Computed values

Task: estimate the PBE result for Ta3CN2 (Amm2) ((001)-plane biaxial strain: -1%).
Answer: d_max from Ta to its first coordination shell 2.184 Å and out-of-plane strain normal to (001) 0.738 %

Q: What does PBE give for HgSiO3 (C2/m) (under 2 GPa)?
A: The unit cell dimension a is 14.54 Å, the lattice parameter b is 2.826 Å, the length of lattice vector c is 5.950 Å, the crystallographic density Dx is 7.703 g cm⁻³, the mean nearest-neighbour distance is 1.842 Å and the shortest Si nearest-neighbour distance is 1.717 Å.

Task: estimate the PBEsol result for Ru2PtAg (P3m1) ((0001) biaxial strain, ε∥ = +3%, ε⊥ = 0) (remark: doubtful).
Answer: ΔE vs. the undeformed cell 45.31 meV atom⁻¹

Task: estimate the vdW-DF result for layered Li2MnO3 ((001) biaxial strain, ε∥ = +3%, ε⊥ = 0).
Answer: net spin moment 0.0 μB/atom

Task: estimate the r2SCAN result for Hf3Zr5N8 (P3m1).
Answer: electronic density of states near the Fermi level (within about 0.4 eV) 0.247 states/eV per atom and relative energy taking the P-6m2 atomic ordering with 38% unlike-species pairs as zero 0.832 meV atom⁻¹

Q: What does HSE06@PBE give for a sheet of SnSb2Te4 (biaxially strained in plane by +1.5%)?
A: The calculated minimum direct energy gap is 1.003 eV.

Task: estimate the PBE result for TiO2 (P3121) (ε_[0001] = -1.5%, uniaxial).
Answer: calculated E_gap 3.4 eV
In experiments on unstrained TiO2 (phase not stated), the band gap is 3.0 eV (298 K).

Task: estimate the PBEsol result for Ru (Im-3m).
Answer: average volume per atom 14 Å^3/atom
Measurements on Ru (P63/mmc) find a volume of 13.57 Å³/atom (diffraction).